Computed values

Crystal; Symmetry; System; experiment; Method; Average volume per atom [A^3/atom]
HfSSe; P3m1; -; -; rVV10; 24
c-BAs; -; +1% biaxial strain in the (001) plane; unstrained BAs (F-43m): volume = 13.63 Å³/atom (diffraction); GFN1-xTB (tight binding); 13
TaYSe2Te2; P-6m2; -; -; PBE+D3(BJ); 26
lead titanium tin oxide (Pb2TiSnO6); P4mm; -1% uniaxial strain along [110]; -; rVV10; 15
Ru-Ir compound RuIr; P4/mmm; -; -; MACE-MPA-0 (machine-learned potential); 14
zirconium molybdenum nitride (ZrMoN2); P-3m1; at 5 GPa; -; GGA-PBEsol; 11
Sn2Ge5Si; P3m1; -; -; GGA-PBEsol; 25
rubidium tungsten chloride (Rb2WCl6); Fm-3m; at 0.5 GPa; Rb2WCl6 (Fm-3m) at ambient pressure: volume = 27.42 Å³/atom (293 K, diffraction); MACE-MPA-0 (machine-learned potential); 29